Calculated properties

1. AtIBr2 in Cmc21: HSE06+D3 (remark: doubtful: it relaxed to a cell whose proportions differ from the given one's by over 8%) volume 46.0 Å³ per atom
2. KLiZn3O4 in Cm, +1.5% (001) biaxial strain: PET-MAD-S 1.6 (machine-learned potential) volume 12.4 Å³ per atom
3. KNaBeGeCl6 in R3, +2% (0001) biaxial strain: hybrid DFT (HSE06) volume 29.8 Å³ per atom
4. Mg2LiAlSe4 in I-42m: hybrid DFT (HSE06) volume 24.8 Å³ per atom
5. TiVPtS6 in Cm: DFT (LDA) volume 17.1 Å³ per atom
6. Zr2Si (dizirconium silicide) in I4/mcm: DFT (r2SCAN) volume 19.4 Å³ per atom; vs measured: volume = 19.29 Å³/atom (diffraction)
7. Zr3PdSi3 in C2/m: DFT-PBEsol volume 16.9 Å³ per atom
8. BaMgIn3 in I-4m2, +1.5% [100] uniaxial strain: DFT (r2SCAN) volume 29.7 Å³ per atom
9. Mg2Ir2Ga3 in C2/m, -1.2% biaxial strain in the (001) plane: DFT (r2SCAN) volume 16.7 Å³ per atom
10. 2H delafossite copper gallium oxide, +1% [0001] uniaxial strain: MACE-MPA-0 (machine-learned potential) volume 11.5 Å³ per atom; vs measured: unstrained CuGaO2 (R-3m): volume = 11.32 Å³/atom (diffraction)
11. TiSnS2Se2 in C2/m: vdW-DF3-opt2 volume 22.5 Å³ per atom
12. A15 trimolybdenum silicide in Pm-3n: revTPSS volume 14.5 Å³ per atom; vs measured: volume = 14.61 Å³/atom (diffraction)
13. Co3PtNi4 in Cm: PET-OMat-S (machine-learned potential) volume 11.5 Å³ per atom
14. Ti2MoCo in Fm-3m: OFR2 volume 14.0 Å³ per atom
15. TiNb2AlC2 in P6_3/mmc: DFT (r2SCAN) volume 13.1 Å³ per atom
16. Ag2InF5 in Cmcm, -1% (010) biaxial strain: DFT (r2SCAN) volume 17.1 Å³ per atom
17. BaTiP2 in Cmcm: AM05 volume 23.6 Å³ per atom
18. MoPtAgAl in F-43m: hybrid DFT (HSE06) volume 15.7 Å³ per atom
19. K5AgO2Po in P4/mmm: DFT-PBEsol volume 29.9 Å³ per atom
20. Hg4SSe3 in C2/m: MACE-MPA-0 (machine-learned potential) volume 24.0 Å³ per atom
21. anticotunnite magnesium silicide, +0.8% [001] uniaxial strain: PET-OMat-S (machine-learned potential) volume 19.8 Å³ per atom; vs measured: unstrained Mg2Si (Fm-3m): volume = 21.34 Å³/atom (diffraction)
22. ordered InP0.5Sb0.5 in P3m1: PET-MAD-S 1.6 (machine-learned potential) volume 30.1 Å³ per atom
23. MnCoLi2 in P4/mmm: DFT-PBEsol (remark: doubtful) volume 12.1 Å³ per atom
24. Cu2ZnSnS4 (CZTS) in Pmc2_1: DFT (r2SCAN) volume 19.9 Å³ per atom; vs measured: Cu2ZnSnS4 (I-4): volume = 20.02 Å³/atom (293 K, diffraction)